The (110) surface of Rb2ClBr (space group P4/mmm) (8.7 Å film) was studied in PBE0@PBE, where its IP equals 6.7 eV. Within PBE+D3, AlBP₂(112̄0) surface (space group R3m, No. 160) (8.8 Å slab) is found to have an IP of 5.1 eV. rock-salt lithium iodide(110) surface (8.5 Å slab) was studied in HSE06@PBE, where its IP equals 6.6 eV. Experiment gives LiI (Fm-3m) an ionisation energy of 7.3 eV (photoemission threshold). A two-dimensional (2D) nanosheet of 3R-tungsten(IV) sulfide (space group R3m, No. 160) (1 monolayer) was studied in DFT-PBEsol, where its IP equals 5.7 eV. Experiment gives WS2 (R3m) an ionisation energy of 5.74 eV (film, 1 layer).